Calculated properties

tetragonal La2RuAlO6 [P4/mmm], under an applied pressure of 3 GPa by MACE-MPA-0 (machine-learned potential) => volume 11.7 Å³ per atom
BaSr2Nb3O9 [P4/mmm] by PBEsol => volume 13.2 Å³ per atom
orthorhombic TlPbCl2Br [Pmma], under an applied pressure of 1.5 GPa by LDA => volume 30.9 Å³ per atom
orthorhombic RuCo3NiSi10 [Imm2] by r2SCAN => volume 13.0 Å³ per atom
δ-AuSn [P63/mmc] by RPBE => volume 24.6 Å³ per atom; vs lab value: volume = 22.35 Å³/atom (diffraction)
rhombohedral CaZnO2 [R-3m], R-3m site ordering, fraction of unlike pairs = 38% by PBEsol => volume 11.4 Å³ per atom
monoclinic ordered Cd0.25Zn0.75O [Cm], under an applied pressure of 12 GPa by PBE => volume 12.3 Å³ per atom
tetragonal ordered W0.5Mo0.5O3 [P4/n] by vdW-DF-cx => volume 13.4 Å³ per atom
monoclinic Ni3Cu3Sn2 [Pm], under an applied pressure of 3 GPa by PET-MAD-S 1.6 (machine-learned potential) => volume 12.9 Å³ per atom
tetragonal ordered Hf0.5Ti0.5N [P4/mmm], (001) biaxial strain, ε = +2% by PET-OMAD-S (machine-learned potential) => volume 10.8 Å³ per atom
orthorhombic ordered Sn0.25Si0.25Ge0.5 [Pmm2], under an applied pressure of 1 GPa by GFN1-xTB (tight binding) => volume 25.2 Å³ per atom
hexagonal MgS [P63mc] by r2SCAN => volume 22.7 Å³ per atom; vs lab value: MgS (Fm-3m): volume = 17.61 Å³/atom (diffraction)
tetragonal Ag3In4 [I4/mmm], [001] axis strained uniaxially by +0.75% by PBEsol => volume 21.3 Å³ per atom
MnP-type NiSi [Pnma] by GFN1-xTB (tight binding) (remark: doubtful: it relaxed to a cell whose proportions differ from the given one's by over 8%) => volume 13.9 Å³ per atom; vs lab value: volume = 12.09 Å³/atom (diffraction)
Ti2CN [R-3m] by GFN1-xTB (tight binding) => volume 9.5 Å³ per atom
wurtzite BP by WC => volume 11.6 Å³ per atom; vs lab value: BP (F-43m): volume = 11.68 Å³/atom (diffraction)
TaSbO5 [I4mm] by r2SCAN => volume 18.3 Å³ per atom
Hg3Cd4SeTe6 [Cm] by PBEsol => volume 33.5 Å³ per atom
rhombohedral ordered ZnIn0.5Al1.5O4 [R-3m] by WC => volume 10.4 Å³ per atom
CdSnO3 [R32], at 5 GPa by PBEsol => volume 12.5 Å³ per atom
rhombohedral ordered Mg0.2Zn0.8O [R3m] by SevenNet-0 (machine-learned potential) => volume 12.4 Å³ per atom
hexagonal TiMoS4 [P-6m2], (0001) biaxial strain, ε = +1.5% by r2SCAN+D3(BJ) => volume 18.9 Å³ per atom
tetragonal Sr2SnTiO6 [I4/m] by LDA => volume 12.3 Å³ per atom
tetragonal TeMoO6 [P4/mmm] by MACE-MPA-0 (machine-learned potential) => volume 14.1 Å³ per atom